DFT results

ZrCl3 in P63/mcm, -3.6% biaxial strain in the (10-10) plane / DFT-LDA / volume: 22.6 Å³/atom; vs experiment: unstrained ZrCl3 (C2/m): volume 40.84 Å³/atom (diffraction)
Ir2B3 in No. 12, uniaxial strain ε = +0.75% along [001] / r2SCAN meta-GGA / lattice constant a: 10.42 Å / lattice constant b: 3.152 Å / lattice constant c: 6.188 Å / density: 13.63 g/cm³ / mean distance to the nearest neighbour: 2.008 Å / shortest distance from B to its first shell of neighbours: 1.805 Å
ZrTa2 in No. 139 / DFT (PBE) / volume: 19.9 Å³/atom
Pd4Au3Ag in No. 12, (100)-plane biaxial strain: -1.5% / DFT (PBE) / density of states within about 0.2 eV of the Fermi level: 0.615 states/eV per atom / mean in-plane stress, positive in tension: -2.739 GPa
Fe3CoMnNi in No. 99, shear strain of +3.6% between the [001] and [110] directions / DFT-LDA / spin polarisation near the Fermi level: 2.83 % / largest spin moment on one atom: 1.513 μB / energy relative to the unstrained cell: 8.176 meV/atom / shear stress: 7.393 GPa
WSSe in No. 187 / rev-vdW-DF2 / bulk modulus: 55 GPa
Ag (metallic silver) in No. 229 / r2SCAN+D3(BJ) / density of states within about 0.2 eV of the Fermi level: 0.273 states/eV per atom / mean Fermi velocity: 14.29 10⁵ m/s / elastic constant C11: 104.6 GPa / elastic constant C12: 111.9 GPa / elastic constant C44: 66.33 GPa
ScGaO3 in No. 12, shear strain of +3.38% between the [001] and [010] directions / DFT (PBEsol) / energy relative to the unstrained cell: 2.466 meV/atom / shear stress: 1.974 GPa
ordered Hf0.25Ti0.75Si in No. 31, (001)-plane biaxial strain: -1% / DFT-LDA / longest distance from Si to its first shell of neighbours: 2.866 Å / strain normal to the (001) plane: 0.538 %
InF3 in R-3c / optB88-vdW (remark: doubtful: it relaxed to a cell whose proportions differ from the given one's by over 8%) / volume: 14.4 Å³/atom; vs experiment: volume 15.19 Å³/atom (diffraction)
rutile MgF2 in P42/mnm, +1.5% biaxial strain in the (001) plane / DFT (PBE) (remark: without LO-TO splitting) / top optical phonon: 475 cm-1; vs experiment: unstrained MgF2 (P42/mnm): highest zone-centre phonon 515 cm⁻¹ (polarized Raman scattering at room temperature)
NiPt2 in No. 225 / TPSS / volume: 15.6 Å³/atom